First-principles data

Q: What does DFT-PBEsol give for L12 TiAl3 in Pm-3m?
A: The density of electronic states g(E) within roughly 0.2 eV on either side of the Fermi level is 0.600 states/eV per atom, the mean Fermi velocity ⟨vF⟩ is 5.049 10⁵ m/s, the VRH shear modulus G is 74.62 GPa, the Young's modulus (Voigt–Reuss–Hill average) is 183.2 GPa, the c11 is 196.4 GPa and the c12 is 69.81 GPa.
When TiAl3 (tI8, I4/mmm) is measured, the shear modulus is 93 GPa (polycrystal, average of single-crystal constants). When TiAl3 (I4/mmm) is measured, the Young's modulus is 215 GPa.

Q: What does LDA+U give for monoclinic BiNiF5 in C2/c (spins parallel)?
A: The largest atomic spin magnetic moment is 1.711 μB.

Q: What does DFT-PBEsol give for a 2D form of B2NSb?
A: The conduction band minimum below the vacuum level is 4.4 eV.

Q: What does PET-OMAD-S+D3(BJ) (machine-learned potential) give for Hf3Si3N8 in C2 (+0.5% biaxial strain in the (001) plane)?
A: The atomic volume is 11 Å3/atom.

Q: What does DFT (r2SCAN) give for WAlO4 in Cmmm?
A: The a is 6.342 Å, the lattice parameter b is 6.645 Å, the unit-cell edge length c is 2.829 Å, the ρ is 7.655 g/cm^3 and the average nearest-neighbor distance is 1.896 Å.
Experiment gives WAlO4 (C2/m) a density of 7.69 g/cm³ (single crystal).

Task: estimate the DFT-PBEsol result for Ir8Li3MgGe4 in I4/mmm.
Answer: density of electronic states g(E) within roughly 0.4 eV on either side of the Fermi level 0.239 states/eV per atom, VRH shear modulus G 93.02 GPa, Young's modulus (Voigt–Reuss–Hill average) 240.5 GPa, c11 352.0 GPa, c12 149.5 GPa and c13 110.7 GPa

Task: estimate the hybrid DFT (HSE06) result for orthorhombic SnNaScS4 in Imma (on the lattice of ScAgSnS4).
Answer: calculated band gap 1.6 eV

Task: estimate the hybrid DFT (HSE06) result for Na3Sc3Ga2N6 in P-6.
Answer: calculated Eg^dir 1.030 eV

Q: What does DFT (r2SCAN) give for tetragonal In2Cu9Ge in P4/mmm (+2% biaxial strain in the (110) plane)?
A: The perpendicular strain ε⊥ along the (110) normal is -1.585 %.

Task: estimate the DFT (r2SCAN) result for Cs2PbHgCl6 in Fm-3m.
Answer: formation energy per atom -1.6 eV atom⁻¹

Q: What does DFT (r2SCAN) give for hexagonal Ga3PtAg3Ge2 in P-62m?
A: The formation energy per atom is 0.0 eV atom⁻¹.

Q: What does DFT (r2SCAN) give for Ru3Rh3Al2 in Pmmm?
A: The density of electronic states g(E) within roughly 0.2 eV on either side of the Fermi level is 1.129 states/eV per atom.

Task: estimate the hybrid DFT (HSE06) result for orthorhombic NiTa2TiSi4 in Pmm2 (remark: without LO-TO splitting).
Answer: maximum zone-center phonon frequency (no LO-TO splitting) 416 1/cm

Task: estimate the hybrid DFT (HSE06) result for L12 TiPd3 in Pm-3m.
Answer: formation energy per atom -0.8 eV atom⁻¹
Measurements on TiPd3 (P63/mmc) find a formation enthalpy of -260 kJ/mol (powder, direct synthesis calorimetry).

Task: estimate the PET-OMat-S (machine-learned potential) result for monoclinic Al2Zr6PN in C2/m (remark: without LO-TO splitting).
Answer: maximum zone-center phonon frequency (no LO-TO splitting) 509 1/cm

Task: estimate the DFT (r2SCAN) result for orthorhombic IrF4 in Fdd2 (+1% biaxial strain in the (100) plane, other dimensions held).
Answer: calculated band gap 0.3 eV

Task: estimate the TM result for triclinic C20H28Se4 in P-1 (on the lattice of C20H28S4).
Answer: electron effective mass 1.28 m₀

Task: estimate the DFT-PBEsol result for orthorhombic Ir2FeCr in Pmmm (+1% biaxial strain in the (001) plane) (remark: doubtful).
Answer: atomic volume 13 Å3/atom

Q: What does hybrid DFT (HSE06) give for Sc5Cu4Al in P4/mmm?
A: The density of electronic states g(E) within roughly 0.2 eV on either side of the Fermi level is 0.535 states/eV per atom.

Task: estimate the TASK result for orthorhombic Li2Na2TlRb3Te4 in Fmm2.
Answer: calculated band gap 3.3 eV

Q: What does DFT (r2SCAN) give for orthorhombic Ga2Cu5ZnCa4 in Amm2?
A: The calculated band gap is 0.0 eV.

Q: What does MACE-MPA-0 (machine-learned potential) give for hexagonal Pt4UB in P6/mmm?
A: The VRH shear modulus G is 59.46 GPa, the Young's modulus (Voigt–Reuss–Hill average) is 162.3 GPa, the c11 is 296.4 GPa, the c12 is 150.3 GPa, the c13 is 153.7 GPa and the c33 is 288.2 GPa.

Q: What does DFT (r2SCAN) give for W3MoO12 in Pmmm (-1.6% biaxial strain in the (010) plane)?
A: The atomic volume is 13 Å3/atom.

Task: estimate the DFT-PBEsol result for tetragonal Al2PdNi5 in I4/mmm (remark: without LO-TO splitting).
Answer: maximum zone-center phonon frequency (no LO-TO splitting) 360 1/cm

Q: What does DFT (r2SCAN) give for Zr3Rh2Ga4 in P-6?
A: The density of electronic states g(E) within roughly 0.2 eV on either side of the Fermi level is 0.368 states/eV per atom.

Task: estimate the DFT-PBEsol result for orthorhombic Al2MnGe in Cmcm (spins alternating (100) planes).
Answer: calculated band gap 0.0 eV

Task: estimate the DFT (r2SCAN) result for rhombohedral MnIr4 in R-3m (remark: not the ground state).
Answer: net spin moment 0.7 μ_B/atom

Task: estimate the DFT-PBEsol result for Li3AsSe4 in P-43m.
Answer: Poisson's ratio νH in the Hill approximation 0.353, longitudinal sound speed in the polycrystalline material 3.273 km/s, aggregate shear-wave velocity VS 1.562 km/s and Debye temperature from elastic constants 181.9 K

Task: estimate the DFT (LDA) result for rhombohedral HfSn2SiO6 in R3.
Answer: calculated Eg^dir 3.128 eV

Task: estimate the DFT (LDA) result for WMoCo3Al3 in Pmm2 (remark: doubtful: it includes the strain energy of another functional's geometry).
Answer: formation energy per atom -0.1 eV atom⁻¹

Q: What does DFT (r2SCAN) give for hexagonal Pb3Au2 in P63/mmc (+0.5% biaxial strain in the (0001) plane)?
A: The atomic volume is 27 Å3/atom.

Task: estimate the DFT (r2SCAN) result for a 2D form of InTe.
Answer: lowest zone-centre optic mode frequency (negative when imaginary) 32.70 1/cm